[r²SCAN] kyawthuite (BiSbO4) (space group C2/c): NAC-corrected ω_max at Γ = 774 cm^-1
[DFT-LDA] monoclinic Ti3O7H2 (space group C2/m, no. 12): lattice parameter a = 15.496 Å, lattice parameter b = 3.703 Å, c lattice constant = 9.267 Å, β angle = 98.55 °
[r²SCAN] NaCl-type RbBr: elastic modulus C33 = 34.4 GPa, elastic modulus C44 = 4.0 GPa, elastic modulus C66 = 4.0 GPa; vs experimental value: C44 = 3.8 GPa (NaCl type, single crystal, 298 K)
[vdW-DF2] Heusler SnMnCo2: V/N = 14.4 Å³/atom; vs experimental value: volume = 13.57 Å³/atom (diffraction)
[MS2] monoclinic AlBr3 (space group P21/c, no. 14) (remark: it relaxed far from the starting structure): V/N = 41.5 Å³/atom; vs experimental value: volume = 34.16 Å³/atom (293 K, diffraction)
[r2SCAN+D4] delafossite GaCuO2 (space group R-3m, no. 166): NAC-corrected ω_max at Γ = 764 cm^-1
[LAK] monoclinic Li6Rb5B11O22 (space group C2, no. 5): V/N = 12.3 Å³/atom; vs experimental value: volume = 12.34 Å³/atom (153 K, diffraction)
[PBE, Reuss's bound, as under hydrostatic pressure] hausmannite (Mn3O4): compression modulus = 111 GPa; vs experimental value: bulk modulus = 134 GPa (tetragonal spinel, powder, high-pressure XRD)
[GGA-PBE] trigonal Nb4Sr5O15 (space group P-3c1, no. 165): high-frequency dielectric constant ε_∞ = 4.84
[r2SCAN+rVV10] rock-salt ZrN (space group Fm-3m): V/N = 12.0 Å³/atom; vs experimental value: volume = 11.99 Å³/atom (diffraction)
[BLYP] orthorhombic InI (space group Cmcm, no. 63) (remark: it relaxed far from the starting structure): static dielectric constant = 26.6; vs experimental value: static permittivity = 25.7
[SCAN] SnTi2C MAX phase: V/N = 14.7 Å³/atom
[vdW-DF2] beta-K2SO4-type Ba2SiO4: lattice parameter a = 7.658 Å, lattice parameter b = 5.966 Å, c lattice constant = 10.500 Å; vs experimental value: a = 7.507, b = 5.811, c = 10.22 Å (powder XRD, on the paper's own axes)
[GGA-PBE] orthorhombic Ni3Nb (space group Pmmn, no. 59): formation enthalpy = -0.32 eV atom⁻¹; vs experimental value: formation enthalpy = -0.33 eV per atom (give or take 0.049, by calorimetry)
[PBE0] K2Cd(CN)4 (space group Fd-3m): V/N = 24.8 Å³/atom; vs experimental value: volume = 24.06 Å³/atom (diffraction)
[revPBE] rock-salt BaSe (space group Fm-3m): compression modulus = 33 GPa; vs experimental value: bulk modulus = 41.5 GPa